{"compound": "Cd3ZnTe4", "space_group": "#215", "method": "PBEsol", "mean atomic volume [A^3/atom]": 33}
{"compound": "rock-salt magnesium sulfide", "space_group": "#225", "measured": "volume 17.61 Å³/atom (diffraction)", "method": "PBEsol", "mean atomic volume [A^3/atom]": 17}